DFT results

With SOGGA, we obtain for Pt2ZnCu5 (space group I4/mmm, #139) a volume per atom of 12.4 Å^3/atom.

Calculations on GaB4P4Sb (space group Imm2) with DFT (LDA) yield a volume per atom of 14.0 Å^3/atom.

Calculations on HfRhNiCu (space group Pmmm, #47) with WC yield a volume per atom of 13.6 Å^3/atom.

With DFT (r2SCAN), we obtain for Y4AgAu3Te2 (space group Imm2, #44) a volume per atom of 26.7 Å^3/atom.

Calculations on rock-salt tin(II) telluride with SG4 yield a volume per atom of 30.5 Å^3/atom. Measurements on it find a volume of 31.55 Å³/atom (diffraction).

Calculations on ScCuPb (space group F-43m, #216) with DFT (r2SCAN) yield a volume per atom of 20.8 Å^3/atom.

With MACE-MPA-0 (machine-learned potential), we obtain for ilmenite CdSnO3 (space group R-3) (-0.75% uniaxial strain along [11-20]) a volume per atom of 13.5 Å^3/atom.

Calculations on RuSi (ruthenium monosilicide) (space group Immm, #71) with DFT (PBEsol) yield a volume per atom of 13.2 Å^3/atom.

With hybrid DFT (HSE06), we obtain for AuAg2Sn (space group P4/mmm, #123) a volume per atom of 19.1 Å^3/atom.

With rev-vdW-DF2, we obtain for ZrTiNi2Ge4 (space group P4mm, #99) (at 15 GPa) a volume per atom of 14.1 Å^3/atom.

With GFN1-xTB (tight binding), we obtain for CaF2-type cobalt disilicide (+2% biaxial strain parallel to (111)) a volume per atom of 14.0 Å^3/atom. In experiments on unstrained CoSi2 (Fm-3m), the volume is 12.87 Å³/atom (diffraction).

Calculations on LiAgAsCl6 (space group C2, #5) with DFT (r2SCAN) yield a volume per atom of 26.0 Å^3/atom.